Experimentally, unstrained Cr2MgO4 (Fd-3m) has a volume of 10.33 Å³/atom (diffraction). magnesiochromite (Cr2MgO4) (uniaxial strain ε = -2.4% along [111]) was studied in PBEsol (remark: not the ground state), where its volume equals 10.2 Å³ per atom. Al4N3P in P-6m2 was studied in LDA (remark: doubtful: it relaxed to a cell whose proportions differ from the given one's by over 8%), where its volume equals 16.7 Å³ per atom. Within PW91, F6WZn in R-3 is found to have a volume of 14.2 Å³ per atom. When N4Si3 (P63/m) at ambient pressure is measured, the volume is 10.39 Å³/atom (200 K, diffraction). gamma-N4Si3 in Fd-3m (pressure: 16 GPa) was studied in PBE+D4, where its volume equals 7.9 Å³ per atom.